GaB4As5 [Cm] by TASK → calculated largest spacing between adjacent energy levels near the Fermi level 0.993 eV, calculated electronic gap between occupied and empty levels 0.993 eV
ordered CdS0.2Se0.2Te0.6 [Cm], neutral S-on-Te antisite defect (site 1 of 3), simulation box of 30 atoms by r²SCAN → calculated largest spacing between adjacent energy levels near the Fermi level 0.587 eV, calculated electronic gap between occupied and empty levels 0.587 eV
CaAl2Te4 [Cccm], Bi substituting for Te (site 2 of 2), 1 of 16 replaced by optB86b-vdW → calculated largest spacing between adjacent energy levels near the Fermi level 0.760 eV, calculated electronic gap between occupied and empty levels 0.054 eV
InSb5Te9 [P3m1], neutral Te vacancy (site 3 of 9), 45-atom cell by r2SCAN+rVV10 → calculated largest spacing between adjacent energy levels near the Fermi level 0.215 eV, calculated electronic gap between occupied and empty levels 0.215 eV
Y2BiSbO8 [Cmmm], neutral Bi-on-Y antisite defect, simulation box of 24 atoms by HSE → calculated largest spacing between adjacent energy levels near the Fermi level 1.607 eV, calculated electronic gap between occupied and empty levels 0.788 eV
NbSeI3 [C2/c], Cl substituting for Se, 1 of 8 replaced by HSE06+D3 → calculated largest spacing between adjacent energy levels near the Fermi level 1.003 eV, calculated electronic gap between occupied and empty levels 1.003 eV, total spin moment per cell 1 Bohr magnetons, largest atomic spin magnetic moment 0.435 Bohr magnetons
Ga5PSb4 [I-4] by HSE → calculated largest spacing between adjacent energy levels near the Fermi level 1.158 eV, calculated electronic gap between occupied and empty levels 1.158 eV
RhPoBr, neutral missing Rh atom in a sheet, simulation box of 36 atoms by HSE → calculated largest spacing between adjacent energy levels near the Fermi level 1.174 eV, calculated electronic gap between occupied and empty levels 1.174 eV, total spin moment per cell 1 Bohr magnetons, largest atomic spin magnetic moment 0.374 Bohr magnetons
Cs3MgH5 [I4/mcm], Bi substituting for Mg, 1 in 4 by GGA-PBEsol → calculated largest spacing between adjacent energy levels near the Fermi level 0.774 eV, calculated electronic gap between occupied and empty levels 0.559 eV
ordered Ga0.6Al0.4As0.6Sb0.4 [C2], Se substituting for As (next to 4 Al), 1 of 9 replaced by HSE → calculated largest spacing between adjacent energy levels near the Fermi level 0.790 eV, calculated electronic gap between occupied and empty levels 0.000 eV
Ga2Al4P3As3 [Pmm2], Sn substituting for Ga (next to 2 As and 2 P), 1 of 4 replaced by r2SCAN+D3(BJ)-ATM → calculated largest spacing between adjacent energy levels near the Fermi level 1.326 eV, calculated electronic gap between occupied and empty levels 0.000 eV
B24C5As [Cm], middle pair by vdW-DF3-opt1 (remark: doubtful: the cells may differ in a second way, such as a distortion that only some of them made, so their differences needn't come from the stated change) → calculated largest spacing between adjacent energy levels near the Fermi level 0.748 eV, calculated electronic gap between occupied and empty levels 0.744 eV
CdIn11Al12N24 [Amm2] by GGA-PBEsol (remark: doubtful: the moment doesn't fit the electron count, so bands are partly filled on this k-mesh) → calculated largest spacing between adjacent energy levels near the Fermi level 0.564 eV, calculated electronic gap between occupied and empty levels 0.000 eV
YBiO2F2 [P-4m2], neutral interstitial O, simulation box of 24 atoms by rMGGAC → calculated largest spacing between adjacent energy levels near the Fermi level 2.786 eV, calculated electronic gap between occupied and empty levels 2.786 eV
α-triphosphorus pentanitride [C2/c] by HSE → calculated largest spacing between adjacent energy levels near the Fermi level 5.087 eV, calculated electronic gap between occupied and empty levels 5.087 eV; vs observed: P3N5 (amorphous): optical gap = 5.1 eV (film, approximate value)
t-zirconia, Ir substituting for Zr, 1 of 16 replaced by HSE → calculated largest spacing between adjacent energy levels near the Fermi level 2.258 eV, calculated electronic gap between occupied and empty levels 2.258 eV, total spin moment per cell 1 Bohr magnetons, largest atomic spin magnetic moment 0.591 Bohr magnetons; vs observed: undoped ZrO2 (tetragonal, P42/nmc): band gap = 5.8 eV
Al2BP3 [Cm] by GW (G0W0@r2SCAN) → calculated largest spacing between adjacent energy levels near the Fermi level 1.751 eV, calculated electronic gap between occupied and empty levels 1.751 eV
InGaO3 II by GW (G0W0@HSE06) → calculated largest spacing between adjacent energy levels near the Fermi level 3.905 eV, calculated electronic gap between occupied and empty levels 3.905 eV; vs observed: InGaO3 (β-Ga2O3 type, C2/m): band gap = 3.3 eV (approximate)
Sr2Bi2O7 [Imma], As substituting for Bi (site 1 of 2), 1 of 8 replaced by SOGGA → calculated largest spacing between adjacent energy levels near the Fermi level 0.343 eV, calculated electronic gap between occupied and empty levels 0.343 eV
ordered Mg0.5Zn0.5O [P-421m], neutral missing O atom (next to 3 Mg and 1 Zn), simulation box of 32 atoms by B3LYP → calculated largest spacing between adjacent energy levels near the Fermi level 2.543 eV, calculated electronic gap between occupied and empty levels 2.543 eV; vs observed: Mg0.5Zn0.5O (alloy): band gap = 4.5 eV (film)
wolframite-type MgWO4 [P2/c] by DSH → calculated largest spacing between adjacent energy levels near the Fermi level 6.011 eV, calculated electronic gap between occupied and empty levels 6.011 eV; vs observed: band gap = 4.06 eV (wolframite, direct, optical absorption)
SnGe5Si8 [Imm2], C substituting for Ge (site 3 of 5), 1 of 10 replaced by GW (G0W0@r2SCAN) → calculated largest spacing between adjacent energy levels near the Fermi level 0.698 eV, calculated electronic gap between occupied and empty levels 0.698 eV
rhombohedral antimony telluride, Co substituting for Sb, 1 of 14 replaced by r2SCAN0 → calculated largest spacing between adjacent energy levels near the Fermi level 1.353 eV, calculated electronic gap between occupied and empty levels 1.353 eV; vs observed: undoped Sb2Te3 (R-3m): band gap = 0.28 eV
TiPt3S3Se5 [Cm] by r2SCAN+D3(BJ) → calculated largest spacing between adjacent energy levels near the Fermi level 0.262 eV, calculated electronic gap between occupied and empty levels 0.262 eV
SrCrF5 [C2/c], neutral F vacancy (site 1 of 3), 28-atom cell by r2SCANh (remark: doubtful) → calculated largest spacing between adjacent energy levels near the Fermi level 1.445 eV
ordered PbS0.5Se0.375Te0.125 [P-1] by r2SCAN+rVV10 → calculated largest spacing between adjacent energy levels near the Fermi level 0.635 eV, calculated electronic gap between occupied and empty levels 0.635 eV
Ag2InBSe4 [I-4], Bi substituting for Se, 1 of 16 replaced by DD-RSH-CAM → calculated largest spacing between adjacent energy levels near the Fermi level 0.890 eV, calculated electronic gap between occupied and empty levels 0.890 eV, total spin moment per cell 1 Bohr magnetons
Ge5Si11 [P3m1] by HISS+SOC → calculated largest spacing between adjacent energy levels near the Fermi level 1.010 eV, calculated electronic gap between occupied and empty levels 1.010 eV
wurtzite-stannite Cu2HgSiS4, Sn substituting for Si, 1 of 4 replaced by BEEF-vdW → calculated largest spacing between adjacent energy levels near the Fermi level 0.462 eV, calculated electronic gap between occupied and empty levels 0.462 eV
ordered Sc0.5In0.125Ga0.375N [P3m1], neutral missing N atom (site 8 of 8), simulation box of 48 atoms by DD-r2SCANH (remark: doubtful) → calculated largest spacing between adjacent energy levels near the Fermi level 1.236 eV
Cs2PtCl2Br2 [Pmm2] by HSE → calculated largest spacing between adjacent energy levels near the Fermi level 3.377 eV, calculated electronic gap between occupied and empty levels 3.377 eV
wattersite CrHg5O6, neutral missing O atom (site 3 of 3), simulation box of 24 atoms by DD-RSH-CAM → calculated largest spacing between adjacent energy levels near the Fermi level 1.864 eV, calculated electronic gap between occupied and empty levels 1.864 eV